Compound, Space group, Functional, Result, lab value
In₃Cs, I4̄m2, r2SCAN, cell volume per atom 35.8 Å³/atom, volume 34.77 Å³/atom (diffraction)
CuYS₂, P3m1, DD-r2SCANH with spin-orbit coupling, DD-r2SCANH minimum direct gap minus fundamental gap 0.71 eV, -
ScHBrF, Cmc21, HSE06+D3, cell volume per atom 14.8 Å³/atom, -
Ca₂PCl, R3̄m, HSE06, theoretical bandgap 2.22 eV, -
PtGe2, Pa-3, r2SCAN, net magnetic moment μ 0.00 μB/atom, -
HgMg₂Sb₂, P3m1, r2SCAN+rVV10, formation energy per atom -0.26 eV per atom, -
BiLiSe₂, P4/mmm, r2SCAN+rVV10, net magnetic moment μ 0.00 μB/atom, -
ZrCuSi, Pnma, r2SCAN, "width of the hyperbolic energy window 0.00 eV; CIELAB chroma C*_ab 3; lightness in CIE L*a*b* colour space 75; a* (+ red, − green) 0.00; CIELAB yellow-blue coordinate b* 3; smallest principal value of ħω_p 2.72 eV", -
ZnMnF4, P-4m2, r2SCAN+U, max. atomic moment 4.19 Bohr magnetons; volume magnetization μ_0M 0.00 T; energy change from FM to the most stable non-FM ordering -11.4 meV per magnetic atom, -
β-SnS, Cmcm, "a calculation of effective masses (r2SCAN on HSE06+D3's structure, without spin-orbit coupling)", m_h* along the lightest direction 0.04 mₑ; hole effective mass in the heaviest direction 0.49 mₑ; splitting between the top two valence bands at the VBM 2.00 eV; minimum energy separation to the next conduction band for states near the CBM 2.74 eV; smallest separation ΔE_min to the next band for near-edge hole states 1.60 eV, "SnS (orthorhombic, Pnma): hole mass 0.95 m_e (density-of-states)"
PbO, P2₁/c, r2SCAN+rVV10, theoretical E_g^dir 2.39 eV, "PbO (P4/nmm): smallest direct gap 2.84 eV (300 K, optical absorption)"
CaPtAs, P-6m2, "r2SCAN, from the optical spectrum", intraband plasma frequency 5.23 eV, -